compound	space group	system	experiment	method	remark	result
PbSrRu2O6	#99	lattice fixed to that of PbSrSn2O6	-	DFT (PBE)	-	total magnetic moment per atom 0.42 μB/atom
AlN	#225	-1% (001) biaxial strain	AlN (F-43m): highest zone-centre phonon = 646 cm⁻¹ (film, infrared spectroscopic ellipsometry)	DFT (PBE)	without LO-TO splitting	highest phonon wavenumber at q = 0 (without LO–TO splitting) 482 cm⁻¹
MgCd2HgS4	#8	-	-	SevenNet-l3i5+D3(BJ) (machine-learned potential)	-	shear modulus (VRH average) 13.51 GPa; Young's modulus (Voigt–Reuss–Hill average) 37.48 GPa; isotropic Poisson ratio (VRH) 0.388; aggregate compressional wave velocity V_P 3.888 km s⁻¹; transverse acoustic velocity v_T in polycrystalline form 1.666 km s⁻¹; Θ_D (elastic) 192.6 K
Ta2NbC3	C2/m	-	-	DFT (PBE)	-	shortest Ta–neighbor distance in the first coordination shell 2.228 Å; longest Ta–neighbour distance in the first coordination sphere 2.240 Å
Ge3Si3N8	#6	-	-	DFT (PBE)	-	volume 11.6 Å³/atom
Tl3SbI6	Fm-3m	at 6 GPa	-	DFT (PBE)	-	volume 38.7 Å³/atom
ScGaGeSiO7	#1	-3% (001) biaxial strain	-	DFT (r2SCAN)	-	volume 10.9 Å³/atom
Mo3ZrNb2N6	#156	-	-	PET-OMat-S (machine-learned potential)	-	lowest Γ-point phonon frequency excluding acoustic modes (imaginary reported as negative) 79.79 cm⁻¹
TiHfO4	#65	(001) plane strained biaxially by +1.6%, remaining dimensions unchanged	-	DFT (LDA)	-	electron effective mass m* 0.93 mₑ
NbW3Se8	#25	-1% (010) biaxial strain	-	DFT (r2SCAN)	doubtful	near-Fermi-level density of states (DOS, window half-width ≈ 0.4 eV) 0.254 states/eV per atom
NbAlN	#129	-	-	PET-OMAD-S (machine-learned potential)	-	volume 13.0 Å³/atom
monoclinic Sr2ZnWO6	-	(001) plane strained biaxially by +1.5%, remaining dimensions unchanged	-	WC	-	energy relative to the unstrained structure 5.656 meV per atom; mean in-plane stress σ_∥ (positive = tensile) 4.607 GPa
GeSiO4	Cmmm	+1.5% uniaxial strain along [100], other dimensions held	-	rigid-ion Morse (force field)	-	energy relative to the unstrained structure 2.746 meV per atom; uniaxial normal stress (compression negative) 6.441 GPa
CuFeOTe	#156	-	-	revPBE	not the ground state	near-Fermi-level density of states (DOS, window half-width ≈ 0.2 eV) 0.736 states/eV per atom; average Fermi velocity 2.725 10⁵ m/s; spin polarization near the Fermi level -61.08 %; largest local magnetic moment (spin contribution) 3.446 μB
tetragonal WSi2	#139	-2.4% [001] uniaxial strain	-	DFT (PBE)	-	lowest Γ-point phonon frequency excluding acoustic modes (imaginary reported as negative) 254.1 cm⁻¹
PtCoSi4	#123	-	-	SevenNet-l3i5 (machine-learned potential)	-	formation enthalpy -0.50 eV/atom
CoSe	#194	under an applied pressure of 2 GPa	CoSe (P63/mmc) at ambient pressure: volume = 15.12 Å³/atom (diffraction)	DFT (PBEsol)	-	volume 13.8 Å³/atom
NaLaS2	#166	-	-	revPBE	-	volume 26.9 Å³/atom
In2GaAlO6	#146	(0001) plane strained biaxially by +1.6%, remaining dimensions unchanged	-	WC	-	calculated band gap E_g 1.45 eV
Cd4SnSeTe4	#160	-	-	PET-OMAD-S (machine-learned potential)	-	C44 28.61 GPa
K2PtF6	P-3m1	-	-	DFT (r2SCAN)	doubtful	electron effective mass m* 3.08 mₑ
CuScSn2O6	R3	-	-	DFT (PBE)	-	formation enthalpy -1.83 eV/atom
AgZn2GaO4	#10	+2.4% strain along [001], no Poisson relaxation	-	DFT (PBEsol)	-	electron effective mass m* 0.37 mₑ
TiSnS3Se	#156	-	-	DFT (r2SCAN)	-	calculated band gap E_g 0.18 eV